First-principles data

With WC, we obtain for the zinc indium selenide Zn3In2Se6 [R3] a volume of 25 Å³ per atom.
Calculations on the Ba-Ga-Al compound BaGaAl [P4/nmm] with r2SCAN meta-GGA yield a volume of 28 Å³ per atom.
Calculations on Hg2ZnSTe2 [I-4m2] with r2SCAN+D3(BJ)-ATM yield a volume of 29 Å³ per atom.
With HSE06 hybrid DFT, we obtain for SnPb5SeTe5 [Pm] a volume of 33 Å³ per atom.
With PET-MAD-S 1.6 (machine-learned potential), we obtain for the Ca-Pd-Au-Al compound CaPdAuAl2 [Fmm2] a volume of 20 Å³ per atom.
With r2SCAN meta-GGA, we obtain for the zirconium titanium arsenide ZrTiAs [I4/mmm] a volume of 18 Å³ per atom.
Calculations on Pt4Cu5 [I4/mmm] with r2SCAN meta-GGA yield a volume of 13 Å³ per atom.
With MACE-MPA-0 (machine-learned potential), we obtain for SrNb2O6 [C2/m] a volume of 15 Å³ per atom. Measurements on SrNb2O6 (P21/c) find a volume of 13.18 Å³/atom (diffraction).
Calculations on GaAl3N3As [P3m1] with DFT (PBEsol) yield a volume of 13 Å³ per atom.
Calculations on TlIn3Sc4O8 [Pm] with r2SCAN meta-GGA yield a volume of 17 Å³ per atom.
Calculations on the V-Cu compound VCu2 [Immm] with PET-OMat-S (machine-learned potential) yield a volume of 12 Å³ per atom.
Calculations on Zr4Fe2As3 [Amm2] with PET-OMat-S (machine-learned potential) yield a volume of 17 Å³ per atom.
Calculations on the iron silicide Fe5Si3 [Im-3m] with DFT-LDA yield a volume of 10 Å³ per atom. Experiment gives Fe5Si3 (P63/mcm) a volume of 11.58 Å³/atom (diffraction).
With MACE-MPA-0 (machine-learned potential), we obtain for the Mg-La-Pd compound Mg3La2Pd2 [C2/m] a volume of 24 Å³ per atom.
Calculations on face-centered tetragonal indium metal with r2SCAN meta-GGA yield a volume of 26 Å³ per atom. Experimentally, it has a volume of 26.02 Å³/atom (diffraction).
With r2SCAN meta-GGA, we obtain for Cd5SSeTe3 [R3m] a volume of 32 Å³ per atom.